Computed values

SrLaGaZrO6 [Pc] by r2SCAN meta-GGA -> volume 12.8 Å³ per atom
SrSO4 [Ia-3d] by DFT (PBEsol) -> density 3.61 g/cm³, energy above competing phases 134 meV/atom; vs observed: SrSO4 (celestite, Pnma): density 3.97 g/cm³ (specific gravity)
TaSiAs [P4/nmm] by r2SCAN meta-GGA -> volume 16.1 Å³ per atom; vs observed: volume 16.03 Å³/atom (diffraction)
Li2Al2TiSi3O12 [P21] by HSE06 hybrid DFT -> calculated least direct gap 5.68 eV
V2W7N10 [P4/mbm] by r2SCAN meta-GGA -> largest atomic moment 0.74 μB, magnetisation 0.00 T, size of the spin polarisation at Fermi level 0.00 %, lead of parallel spins over the best other order -11.7 meV per magnetic atom
CdAl2GeAs4 [I-4] by a fit to the RPA's screening (on r2SCAN's bands) -> inverse range of the screening 1.18 Å⁻¹
BaZn3O4 [R-3m] by r2SCAN+rVV10 -> density 5.45 g/cm³, cohesive energy 4.21 eV/atom
LiSrBiMoO6 [P21/m], (012)-oriented surface by r2SCAN meta-GGA -> surface energy 0.45 J/m²
BiGaTeO6 [P312] by HSE06 hybrid DFT -> formation energy -1.34 eV per atom
Nb2S [Fmm2] by HSE06 hybrid DFT -> calculated band gap 0.00 eV
NbCo [Pm-3m] by r2SCAN meta-GGA -> magnetic moment 0.93 μB per atom
Mg3Ga8Al2Sn3P16 [Pmn21] by HSE06 hybrid DFT -> calculated least direct gap 1.99 eV, calculated band gap with spin-orbit coupling 1.97 eV